DFT results

| Formula | Symmetry | Case | lab value | Functional | Calculated band gap Eg [eV] |
|---|---|---|---|---|---|
| VSnAs2Cl2 | P2/m, #10 | - | - | rVV10 | 0.0 |
| GaAl3O6 | R-3, #148 | - | GaAl3O6 (alloy, R-3c): band gap 7.88 eV (film, XPS energy-loss onset) | HSE03 | 6.3 |
| Ni4B3 | C2/c | -2% biaxial strain in the (001) plane | - | PBE | 0.0 |
| BaSrZr2O6 | P4/mmm, #123 | +1.2% biaxial strain parallel to (001) | - | PBEsol | 3.1 |